Calculated properties

Crystal & Symmetry & System & lab value & Method & Remark & Result \\
\hline
SrGd$_{2}$O$_{4}$ & No. 62 & - & - & r2SCAN & - & ΔE$_{f}$ -3.52 eV/atom \\
CuAs2O6 & C2/m & - & - & spin-polarised G0W0@r2SCAN & - & energy of the lowest unoccupied d state above the CBM (G0W0 from r2SCAN) 0.00 eV \\
AgCdVO4 & Cmcm & - & AgCdVO4 (Pnma): volume 13.29 Å³/atom (diffraction) & r2SCAN & - & volume per atom 13.5 Å3/atom \\
Li$_{2}$VF$_{6}$ & No. 136 & - & - & HSE06 & - & calculated electronic band gap 3.46 eV \\
MgNi$_{2}$O$_{3}$ & No. 164 & - & - & r2SCAN & - & B$_{0}$ 199 GPa \\
(110)-oriented Al$_{2}$TeSe$_{2}$ surface & No. 9 & - & - & r2SCAN & may be polar & surface formation energy 0.31 J/m^2 \\
Mg$_{14}$AlSn & No. 187 & - & - & r2SCAN & - & volume per atom 22.1 Å3/atom \\
Ta$_{2}$TeSe$_{2}$ & No. 11 & - & - & r2SCAN & - & rigidity modulus 45 GPa; Young modulus 111 GPa \\
(102)-oriented AgZn$_{2}$InSe$_{4}$ surface & No. 121 & - & - & r2SCAN+rVV10 & - & VBM depth below vacuum 5.80 eV \\
Ba3Sc2S6 & I4/mmm & - & - & HSE06 & - & calculated electronic band gap 1.96 eV \\
(331)-oriented LiPt$_{7}$ surface & No. 225 & - & - & r2SCAN & - & surface formation energy 1.94 J/m^2 \\
ZrV$_{3}$O$_{9}$ & No. 4 & - & - & r2SCAN+U & - & rigidity modulus 42 GPa; Young modulus 104 GPa \\
Mg$_{6}$Fe$_{23}$ & No. 225 & - & - & r2SCAN & - & rigidity modulus 63 GPa; Young modulus 161 GPa \\
HfTaC2 & R-3m & - & - & linear response in r2SCAN & - & λ$_{ep}$ (r2SCAN) 0.58 \\
ringwoodite (magnesium orthosilicate) & - & - & linear thermal expansion coefficient 10.2 10⁻⁶/K (293 to 973 K, X-ray powder diffraction) & r2SCAN & - & orientationally averaged coefficient of linear thermal expansion α$_{L}$ at 300 K from fully quasiharmonic r²SCAN calculations 6.8 ×10⁻⁶ K⁻¹; percentage of the positive CTE contribution offset by negative-Grüneisen modes at 300 K (r2SCAN) 0.00 % \\
(130)-oriented La$_{2}$Ni$_{4}$Zn$_{5}$ surface & No. 69 & no spin & - & r2SCAN & - & WF 3.33 eV \\